Simulation summary

compound	symmetry	system	functional	remark	volume [Å³ per atom]	experimental value
TaNb$_2$C$_3$	R32	+1.5% axial strain in the [0001] direction	PBEsol	-	11.4	-
LaB$_6$ (lanthanum hexaboride)	Pm$\bar{3}$m	under biaxial strain of +3% in the (001) plane	PBEsol	-	10.6	unstrained LaB6 (Pm-3m): volume 10.26 Å³/atom (diffraction)
K$_6$Si$_2$O$_7$	P2$_1$/c	+1.6% axial strain in the [010] direction	r2SCAN	-	17.0	unstrained K6Si2O7 (P21/c): volume 17.05 Å³/atom (diffraction)
ordered Sn$_{0.1}$Si$_{0.4}$Ge$_{0.5}$	I$\bar{4}$m2	under biaxial strain of -1.2% in the (001) plane	PBE	-	23.0	-
RuCoNi	P3m1	-	PET-OMat-S (machine-learned potential)	-	12.0	-
LuNbO$_4$ (lutetium orthoniobate)	P$\bar{4}$m2	-	LDA	-	10.9	-
TiGe$_2$ (titanium digermanide)	Immm	-	PET-MAD-S 1.6 (machine-learned potential)	doubtful: it relaxed to a cell whose proportions differ from the given one's by over 8%	15.9	TiGe2 (Fddd): volume 15.97 Å³/atom (diffraction)
Cd$_4$Mg$_3$ZnTe$_8$	I$\bar{4}$m2	P = 1 GPa	PBE	-	34.4	-
Ga$_3$AlN$_2$As$_2$	P3m1	-	PBEsol	-	16.3	-
L10 CoPt	P4/mmm	ferromagnetic	PBE	-	13.5	CoPt (P4/mmm): volume 13.34 Å³/atom (diffraction)
Sc3Al2N5	R-3m	+1.2% biaxial strain in the (0001) plane	PET-OMAD-S+D3(BJ) (machine-learned potential)	-	10.0	-
Ba$_2$OTe	P3m1	-	PBEsol+D3	-	36.9	Ba2OTe (P4/nmm): volume 31.49 Å³/atom (200 K, diffraction)
Ag3Sb	Pmm2	-	r²SCAN+rVV10	-	19.4	volume 18.93 Å³/atom (diffraction)
GeSi7	P-43m	-3.6% biaxial strain in the (001) plane	r2SCAN	-	19.5	-
SnGe$_3$Si$_2$N$_8$	Pm	+1.6% axial strain in the [100] direction	MACE-MPA-0 (machine-learned potential)	-	12.7	-
CsKPtF$_6$	F$\bar{4}$3m	-	PBEsol	-	18.3	-
Si$_2$GeO$_6$	C2	-	PBE	-	13.7	-
HfNbSi2O8	P2	-2.4% uniaxial strain along [100]	PET-OMAD-S (machine-learned potential)	-	10.6	-
BaEuTi$_2$O$_6$	I$\bar{4}$2m	-	LDA	-	11.7	-
Zn$_2$AgBiO$_4$	Pmc2$_1$	under biaxial strain of +1.5% in the (001) plane	PBEsol	-	13.8	-
M'-lutetium orthotantalate	P2/c	-1% axial strain in the [010] direction	PBEsol	-	11.7	unstrained LuTaO4 (P2/c): volume 11.92 Å³/atom (diffraction)
ordered ZnS$_{0.5}$Se$_{0.5}$	R3m	-	PBE	-	21.8	-
TaWCo6	P-6m2	+1% biaxial strain in the (10-10) plane	MACE-MPA-0 (machine-learned potential)	-	12.1	-
ordered NbAs$_{0.375}$P$_{0.625}$	Cm	under biaxial strain of +1% in the (001) plane	r2SCAN	-	16.8	-
NaCoCl3	Cmcm	+1.6% biaxial strain in the (001) plane	MACE-MPA-0 (machine-learned potential)	-	21.2	-
cubic lead titanium oxide	Pm$\bar{3}$m	initialized in Pm-3m symmetry	BLYP+U	-	13.1	PbTiO3 (P4mm): volume 12.68 Å³/atom (298 K, diffraction)
Cu3Au-type PtNi$_3$	-	P = 8 GPa	r2SCAN	-	11.5	-
ordered Ge$_{0.5}$Si$_{0.5}$O$_2$	P6$_3$mc	P = 10 GPa	PET-OMAD-S (machine-learned potential)	-	17.7	-
R8 germanium	-	-	GFN1-xTB (tight binding)	-	22.4	Ge (Fd-3m): volume 22.64 Å³/atom (298 K, diffraction)
WP	F-43m	-	MACE-MPA-0 (machine-learned potential)	-	19.7	WP (Pnma): volume 14.39 Å³/atom (diffraction)
Zr$_5$CuSn$_3$	P6$_3$/mcm	+1.5% axial strain in the [0001] direction	PBEsol	-	20.7	-
Pb$_2$SnZr$_3$O$_9$	P4/mmm	-	PBEsol	-	14.2	-